Task: estimate the r2SCAN+rVV10 result for Ga3AlSbAs3 (R3m) (spin polarization neglected).
Answer: calculated E_gap 0.68 eV

Task: estimate the r2SCAN+rVV10 result for V_Ag[0] in BaAg2Te2 (Pnma).
Answer: vacancy-induced change in total magnetic moment 0.00 μ_B

Q: What does r²SCAN give for Os (P63/mmc)?
A: The V/N is 14.0 Å³ per atom.
When it is measured, the volume is 13.99 Å³/atom (diffraction).

Q: What does r2SCAN+rVV10 give for BaCa2Pt (Cmcm)?
A: The heat of formation is -0.55 eV atom⁻¹.

Q: What does HSE give for LiMg2InTe4 (I-42m)?
A: The calculated E_gap is 2.65 eV.

Task: estimate the r2SCAN+rVV10 result for the K2CuCl5(102) surface (Pnma).
Answer: ionisation energy 6.31 eV

Task: estimate the r²SCAN result for GdCu2 (Imma).
Answer: magnetization M 0.00 μ_B/atom

Task: estimate the r2SCAN+rVV10 result for C4N6 (Cmce).
Answer: V/N 13.3 Å³ per atom
Experimentally, C4N6 (Cmce) has a volume of 14.21 Å³/atom (150 K, diffraction).

Q: What does r2SCAN+rVV10 give for Pb8Sn7RuTe16 (Cm)?
A: The heat of formation is -0.31 eV atom⁻¹.

Task: estimate the r²SCAN result for CoRhAs (Pnma).
Answer: density ρ 10.13 g/cm3, signed distance to the hull of all other phases (positive above) 115 meV per atom, cohesive energy of the solid 4.60 eV atom⁻¹ and DOS(E_F) 0.52 per eV per atom

Q: What does r2SCAN+rVV10 give for RbInH2 (Cmcm)?
A: The magnetization M is 0.00 μ_B/atom.

Q: What does r2SCAN+rVV10 give for Na2Pb3I8 (C2/m)?
A: The K_0 is 17 GPa.